First-principles data

r2SCAN+rVV10 predicts that ScAlB4 in P6/mmm has an E$_{f}$ of -0.50 eV atom⁻¹.
the study of a defect (r2SCAN, against HSE06's band edges, with one trapped carrier's self-interaction removed) predicts that Pb on the Ge site in wollastonite-type CaGeO$_{3}$ has an E$_{f}$(defect) at E$_{F}$ = (E$_{V}$ + E$_{C}$)/2 for the most favorable chemical potentials of 1.81 eV.
HSE06 hybrid DFT gives Ge$_{4}$Se$_{3}$S in Pm, #6 a calculated band gap of 1.51 eV. Measurements on GeS0.25Se0.75 (alloy, Pnma) find a band gap of 1.27 eV (nanostructure, diffuse reflectance).
r2SCAN meta-GGA gives antifluorite Mg$_{2}$Ge a volume of 21.5 Å³/atom.
r2SCAN+rVV10, against HSE06's band edges gives Ag on the Cd site in In$_{2}$CdSiAs$_{4}$ in I$\bar{4}$2m, #121 an acceptor transition level relative to the valence band maximum of 0.38 eV and a distance of the deepest charge transition level from the closer band edge of 0.38 eV.
r2SCAN meta-GGA predicts that stannite ZnCu$_{2}$GeSe$_{4}$ has an E$_{f}$ of -0.43 eV atom⁻¹.
HSE06 hybrid DFT gives SrAl2Ge2O8 in C2/c a calculated band gap of 5.77 eV.
HSE06 hybrid DFT gives CuBaS$_{3}$ in P2$_{1}$/c, #14 a calculated smallest direct gap of 1.50 eV and a bandgap calculated with spin–orbit coupling (SOC) of 1.50 eV.